formula; symmetry; case; lab value; theory; remark; calculated E_g [eV]
Ba3Ti2O7; Fmm2; -0.75% uniaxial strain along [010]; -; r2SCAN+D3(BJ)+SOC; -; 2.71
Zn3Ga; R-3m; -; -; GAM; doubtful: it relaxed to a cell whose proportions differ from the given one's by over 8%; 0.00
RaPbSeO6; P312; lattice parameters set to RaPbTeO6 values; -; DFT (LDA); -; 0.97
AgSb3S6; C2/m; -; -; DFT-HSE06; -; 0.43
Rh5Zn; P4/mmm; +2.4% biaxial strain parallel to (001); -; rVV10; -; 0.00
TaMo3; P4/mmm; -; -; TM; -; 0.00
ordered ZrS0.5Se1.5; P1; -; -; evGW0@PBEsol; -; 1.22
MgInAlTe4; I-4; +1% uniaxial strain along [100]; -; DFT-HSE06; -; 2.25
LaNiCuSi; P6_3mc; -; -; revTPSS; -; 0.00
rhombohedral dibismuth tritelluride; -; [11-20] axis strained uniaxially by +3%; unstrained Bi2Te3 (tetradymite-type, R-3m): band gap = 0.13 eV (300 K); HSE06+D3(BJ); -; 0.46
Hf5Te; C2/m; -; -; DFT (LDA); -; 0.00
Ba2ScO3F; P4/nmm; -2.4% uniaxial strain along [001]; -; DFT-HSE06; -; 5.19
ordered InTe0.5Se0.5; R3m; -; -; HSE06+D3(BJ); -; 0.79
dimagnesium silicate; Fddd; -; Mg2SiO4 (forsterite, Pnma): band gap = 8.8 eV (298 K, approximate value); DFT-HSE06; -; 5.99
Zn6S2Te3Se; P1; -; -; N12-SX; -; 2.28
CsAg3Br4; Pm-3m; -; -; B1WC; -; 2.05
LaYCN2O2; P3m1; -; -; DFT-HSE06; -; 5.14
KMgPCl6; P312; +1.2% biaxial strain in the (10-10) plane; -; r2SCAN+D4; -; 3.43
Pb2CaMoO6; C2/m; lattice parameters set to Ba2CaMoO6 values; -; DFT-HSE06; -; 2.29
Ni3CuAl4; P4/mmm; -; -; DFT-HSE06; -; 0.00
KSrAs; F-43m; -; -; DFT-HSE06; -; 1.69
layered perovskite distrontium titanate; -; +1.5% biaxial strain parallel to (110); unstrained Sr2TiO4 (I4/mmm): band gap = 3.52 eV (powder, 295 K, diffuse reflectance); DFT-HSE06; -; 3.52
YVS4; P-1; P = 1 GPa; -; DD-RSH-CAM; -; 2.82
RhIr2Al3; P4/mmm; lattice parameters set to RhNi2Al3 values; -; r2SCAN-L; -; 0.00